Computed values

At the DFT-r2SCAN level, Ca replacing K (14-fold site) in I1 K5 O2 Pd1 (P4/mmm) (substituted fraction x = 1/20) shows an energy of substitution of -0.51 eV.
According to DFT-PBEsol, Re replacing Lu in M-type LuTaO4 (substituted fraction x = 1/4) has a net magnetic moment of the simulation cell (spin only) of 2 μ_B and a maximum atom-resolved spin moment of 1.145 μ_B.
According to r²SCAN+rVV10, Ge1 Pb1 Si4 Sn6 (C222) has a formation energy from the elements of 0.17 eV atom⁻¹.
At the DFT-r2SCAN level, a (110)-oriented surface of Ag1 Mg1 Sn1 (F-43m) (18.2 Å slab) shows a density of states within about 0.2 eV of the Fermi energy of 0.385 states/eV per atom.
According to r²SCAN+rVV10, Fe replacing Ni in Ni1 Sc3 Zn2 (C2/m) (substituted fraction x = 1/4) has an energy of substitution of 1.20 eV.
According to DFT (LDA), the (010) surface of Mg2ZnO3 (Ama2) (7.9 Å film) has a theoretical minimum direct band gap of 2.353 eV.
At the PBEsol+SOC level, a (11-20)-oriented surface of Ge1 S1 (R3m) (5.6 Å slab) shows an E_vac − E_CBM of 4.13 eV. In the lab, Ge1 S1 (Pnma) shows an electron affinity of 4.11 eV (photoemission ionisation energy minus band gap).
At the DFT-PBEsol level, a neutral Se vacancy in ordered ScSe0.25S0.75 (Cmmm) (32-atom supercell, elemental reference states) shows an E_f of 3.38 eV.
At the WC level, a (10-10)-oriented surface of Co1 Pt5 (P-62m) (16.4 Å slab) shows a net spin moment of 0.59 Bohr magnetons per atom.
At the DFT-HSE06 level, Bi2 Hf1 O2 S4 Sr1 (P1) shows a theoretical electronic band gap of 2.57 eV.
At the TASK level, a (11-20)-oriented surface of Pd3 Pt1 (P-6m2) (4.1 Å slab) shows a density of states within about 0.2 eV of the Fermi energy of 2.062 states/eV per atom.
At the RS-DDH level, a neutral Al vacancy in Al1 B3 N4 (P-43m) (cell size N_atoms = 64) shows a theoretical ε(lowest unoccupied) − ε(highest occupied) of 2.581 eV, a net magnetic moment of the simulation cell (spin only) of 3 μ_B and a maximum atom-resolved spin moment of 0.498 μ_B.